DFT results

As measured, LiAlO2 (P41212) has a thermal conductivity of 13.5 W/(m K) (300 K, experimental value quoted from Ortiz et al.). When LiAlO2 [No. 92] is calculated with PBEsol, the lowest q = 0 optical phonon frequency ν_opt (minus sign if imaginary) is 119.7 cm⁻¹, the mean phonon thermal conductivity κph at a temperature of 300 K is 16.68 W m-1 K-1, the phonon thermal conductivity perpendicular to the c-axis at room temperature is 15.31 W m-1 K-1, the c-axis phonon thermal conductivity κph at room temperature is 19.43 W m-1 K-1 and the orientation-averaged phonon thermal conductivity at room temperature for isotopically pure material is 16.80 W m-1 K-1.
When CsKNaLuF6 [I-4] is calculated with HISS+SOC, the effective mass of electrons is 0.51 m_0.
We ran r2SCAN on LaYO4 [No. 1] (biaxially strained by +3% in the (010) plane) and found that its εs is 16.5.
When Al5P4Sb [No. 44] is calculated with PBEsol, the lowest q = 0 optical phonon frequency ν_opt (minus sign if imaginary) is 65.06 cm⁻¹, the mean phonon thermal conductivity κph at a temperature of 300 K is 24.48 W m-1 K-1 and the orientation-averaged phonon thermal conductivity at room temperature for isotopically pure material is 24.67 W m-1 K-1.
We ran HSE06 on Y2VFeO2Se4 [No. 12] (remark: doubtful) and found that its enthalpy of formation is -1.98 eV per atom.
When DyPtSi3 [No. 107] is calculated with r2SCAN, the total magnetic moment per atom is 0.93 μ_B/atom.
We ran HSE06 on TaNb2V2 [No. 8] and found that its density of states within about 0.4 eV of the Fermi energy is 1.086 states/eV per atom, its maximum zone-centre phonon frequency ω_max of the modelled cell is 227.7 cm⁻¹ and its mixing energy relative to TaNb4 and TaV4 in the I4/m structure is 44.47 meV atom⁻¹.
When FrYO2 [P63/mmc] is calculated with r2SCAN, the lowest q = 0 optical phonon frequency ν_opt (minus sign if imaginary) is 33.54 cm⁻¹, the average high-frequency dielectric constant is 4.029, the direction-averaged n(0) is 2.007 and the birefringence Δn (ne − no) is -0.063.
We ran LDA on Sn3Ge2Si3 [No. 8] and found that its mean atomic volume is 24.8 Å³/atom.
We ran PBEsol on beta-Mg2Si (biaxially strained by +2% in the (001) plane) and found that its strain energy is 6.769 meV atom⁻¹ and its avg. in-plane stress (+ = tension) is 2.492 GPa.
When TiNb5Sb2 [No. 115] is calculated with HSEsol, the density of states within about 0.2 eV of the Fermi energy is 0.719 states/eV per atom.
When In7NAs6 [No. 160] is calculated with SevenNet-l3i5 (machine-learned potential), the mean atomic volume is 27.4 Å³/atom.
When beta-WB [Cmcm] (+2.4% uniaxial strain along [010], other dimensions held) is calculated with HISS (remark: without LO-TO splitting), the highest optical phonon frequency at Γ is 682 cm⁻¹.
When P2S3 [No. 31] is calculated with r²SCAN+D3(BJ), the calculated band-gap energy is 2.50 eV.
When MgZnIn [No. 216] is calculated with HSE06, the mean atomic volume is 22.1 Å³/atom.
We ran HSE06 on Rb4HCl2Br [No. 10] and found that its mean atomic volume is 36.7 Å³/atom.
We ran r²SCAN+D3(BJ) on MgSnF6 [No. 149] and found that its εs is 5.1.
In experiments on BeO (wurtzite, P63mc) at ambient pressure, the band gap is 10.6 eV. When zinc-blende BeO (under 4 GPa pressure) is calculated with WC, the calculated band-gap energy is 6.75 eV.
We ran r²SCAN+D4 on Mg2Cd3S5 [No. 160] (under 2 GPa pressure) and found that its calculated direct band gap is 2.233 eV.
We ran r2SCAN on HfTiN2O [No. 107] (biaxially strained by -1.6% in the (110) plane) and found that its strain energy is 9.953 meV atom⁻¹ and its avg. in-plane stress (+ = tension) is -6.471 GPa.
When Si4Sn3Ge [No. 1] is calculated with HSE06, the mean atomic volume is 25.3 Å³/atom.
Measurements on CuInS2 (chalcopyrite, I-42d) find a band gap of 1.53 eV (single crystal, 300 K, spectroscopic ellipsometry). When CuAu-ordered CuInS2 is calculated with HSE06, the calculated band-gap energy is 1.20 eV.
When PbCdSn2Se4 [No. 47] is calculated with LAK, the calculated band-gap energy is 0.00 eV.
We ran r²SCAN+D3(BJ) on GaBNAs [P-6m2] (at 1 GPa) and found that its lowest q = 0 optical phonon frequency ν_opt (minus sign if imaginary) is 36.22 cm⁻¹.
When BaAuPb3 [No. 107] is calculated with HSE06, the mean atomic volume is 31.9 Å³/atom.
When InAl4SbAs4 [R3m] (+0.5% biaxial strain in the (11-20) plane) is calculated with r2SCAN, the mean atomic volume is 25.4 Å³/atom.
When NbRuCu [No. 107] is calculated with r²SCAN-L, the density of states within about 0.2 eV of the Fermi energy is 0.705 states/eV per atom and the average vF is 2.031 10⁵ m/s.
Experiment gives NbN (Fm-3m) a volume of 10.57 Å³/atom (diffraction). We ran r2SCAN on NbN [No. 109] and found that its mean atomic volume is 10.9 Å³/atom.
We ran WC on MnCrAlB2 [No. 12] (remark: doubtful: it includes the strain energy of another functional's geometry) and found that its enthalpy of formation is -0.52 eV per atom.
We ran r²SCAN+rVV10 on Ag5Al [P4/mmm] (-1.5% uniaxial strain along [100]) and found that its density of states within about 0.2 eV of the Fermi energy is 0.272 states/eV per atom.
We ran r2SCAN on Sr4GeTeI2 [No. 10] and found that its cell parameter a is 8.304 Å, its b-axis length is 4.744 Å, its lattice parameter c is 8.370 Å, its ρ is 4.292 g cm⁻³, its ⟨dNN⟩ is 3.225 Å and its cell angle beta (conventional cell) is 109.2 °.
When Sr2LaFeO6 [No. 225] is calculated with vdW-DF-cx (remark: not the ground state), the maximum local spin moment is 2.428 μB.